| Compound | Space group | System | Theory | Remark | Result | measured |
|---|---|---|---|---|---|---|
| InGa2N3 | I-4m2 | uniaxial strain ∥ [001]: +3% | r2SCAN | - | calculated energy gap 0.91 eV | - |
| In2S2Te | I41md | - | PBEsol | - | isotropic shear modulus μ (Hill approximation) 10.65 GPa; E_VRH 26.31 GPa; single-crystal elastic constant C11 33.65 GPa; single-crystal elastic constant C12 7.81 GPa; single-crystal elastic constant C13 8.93 GPa | - |
| TlLiMg3O4 | Cm | - | LAK | - | enthalpy of formation -2.34 eV per atom | - |
| IrSbP | P21/c | - | LDA | doubtful: it includes the strain energy of another functional's geometry | enthalpy of formation -0.61 eV per atom | - |
| Sr2Pd3In | R-3m | - | r2SCAN+D3(BJ)-ATM | - | atomic volume 21.6 Å3/atom | - |
| K2LiScI6 | I4/m | - | PBEsol | - | highest zone-center phonon frequency of the computed cell 238.1 1/cm | - |
| MgZnO2 | Pmmn | +1% biaxial strain in the (100) plane | PBEsol | - | atomic volume 9.7 Å3/atom | - |
| ordered AlAs0.8Sb0.2 | R3m | - | HSEsol | - | calculated lowest direct band-gap energy E_dir 1.473 eV | - |
| NbO-type tungsten mononitride | - | +2% biaxial (001) strain at constant perpendicular cell length | PBEsol | - | density of states within about 0.2 eV of the Fermi energy 0.301 states/eV per atom; orientationally averaged unscreened plasma frequency 5.379 eV; ab-plane unscreened plasma frequency 5.380 eV; bare c-axis plasma frequency ωp,c 5.378 eV; orientationally averaged ρλ figure of merit 11.44 10⁻¹⁶ Ω m²; ρλ figure of merit for basal-plane transport 11.50 10⁻¹⁶ Ω m² | - |
| TiCoGe | P-62m | uniaxial strain ∥ [11-20]: -1.2% | PBEsol | - | net spin moment 0.02 μ_B/atom | - |
| MoAgGa2 | P4/mmm | - | PET-OMAD-S (machine-learned potential) | - | atomic volume 15.1 Å3/atom | - |
| LiAuPbTe2 | P2/c | - | HSE06 | - | calculated energy gap 1.28 eV | - |
| Ti2PtLiIn2 | P-6m2 | on the lattice of Ti2PtPdIn2 | PBEsol | - | c-axis resistivity scaling figure of merit (ρ0λ) 5.642 10⁻¹⁶ Ω m² | - |
| Ga2AlN2Sb | P3m1 | - | SCAN | - | density of states within about 0.2 eV of the Fermi energy 0.181 states/eV per atom | - |
| TaCo3 | Fmmm | - | r2SCAN | - | density of states within about 0.4 eV of the Fermi energy 0.866 states/eV per atom; spin polarisation in the vicinity of the Fermi level -65.18 %; highest zone-center phonon frequency of the computed cell 259.3 1/cm; maximum local spin moment 1.265 Bohr magnetons | - |
| RbNa2SbO4 | I-42m | (001) in-plane biaxial strain of +1% | r2SCAN+D3(BJ) | without LO-TO splitting | highest-frequency Γ mode without LO–TO splitting 718 1/cm | - |
| LiCuGa2O4 | P-6m2 | - | r2SCAN | - | lowest optical-branch frequency at the BZ center (negative for an imaginary mode) -215.7 1/cm | - |
| SrCa2Ga4 | Immm | +3.6% biaxial strain in the (001) plane, other dimensions held | r2SCAN | - | density of states within about 0.2 eV of the Fermi energy 0.547 states/eV per atom; strain-induced change in total energy 19.60 meV/atom; mean in-plane stress (negative in compression) 3.001 GPa | - |
| CaAu4Sb2 | R-3m | - | mBEEF | - | enthalpy of formation -0.43 eV per atom | - |
| Sr2AuAs | Fm-3m | - | PBEsol | without LO-TO splitting | highest-frequency Γ mode without LO–TO splitting 128 1/cm | - |
| AgGa3As2Se2 | P-4m2 | - | PET-OMAD-S (machine-learned potential) | - | isotropic shear modulus μ (Hill approximation) 27.77 GPa; E_VRH 72.28 GPa; single-crystal elastic constant C11 105.1 GPa; single-crystal elastic constant C12 27.24 GPa; single-crystal elastic constant C13 48.46 GPa; single-crystal elastic constant C33 87.46 GPa | - |
| L12 Ni3Ge | - | uniaxial strain ∥ [111]: +1.6% | LDA | - | density of states within about 0.2 eV of the Fermi energy 0.565 states/eV per atom; average Fermi velocity 1.469 10⁵ m/s; strain-induced change in total energy 2.579 meV/atom; uniaxial tensile stress (negative in compression) 4.915 GPa | - |
| Al2S3 | C2/m | -3% biaxial strain in the (001) plane, other dimensions held | rVV10 | without LO-TO splitting | highest-frequency Γ mode without LO–TO splitting 548 1/cm | - |
| VMoPd | P4/nmm | - | PET-OMAD-S (machine-learned potential) | - | enthalpy of formation -0.17 eV per atom | - |
| elemental manganese | R-3m | - | HSE06 | - | calculated energy gap 0.00 eV | Mn (β, P4132): band gap 0 eV (metallic, no gap) |
| Y3AlN4 | R3m | in the In3AlN4 lattice | HISS | - | calculated energy gap 3.66 eV | - |
| HfPtNiIn | F-43m | - | PBEsol | - | lowest optical-branch frequency at the BZ center (negative for an imaginary mode) 74.01 1/cm | - |
| Zn3S2Se | P-4m2 | - | r2SCAN | - | lowest optical-branch frequency at the BZ center (negative for an imaginary mode) 54.89 1/cm; average lattice thermal conductivity at 300 K 15.83 W/mK; lattice thermal conductivity perpendicular to the c axis at 300 K 16.82 W/mK; c-axis κ_lat at 300 K 13.85 W/mK; mean κ_lat of the monoisotopic crystal at T = 300 K 16.57 W/mK | - |
| Rb2NaCaF6 | Fm-3m | - | HSE06 | - | atomic volume 17.9 Å3/atom | - |
| A15 Cr3Pt | Pm-3n | P = 6 GPa | r2SCAN+SOC | - | atomic volume 12.2 Å3/atom | Cr3Pt (Pm-3n) at ambient pressure: volume 13.08 Å³/atom (diffraction) |
| Cu5Ge | C2/m | - | r2SCAN | - | enthalpy of formation 0.02 eV per atom | - |
| IrPdZnGa | F-43m | - | r2SCAN+rVV10 | - | density of states within about 0.2 eV of the Fermi energy 0.365 states/eV per atom; average Fermi velocity 6.504 10⁵ m/s | - |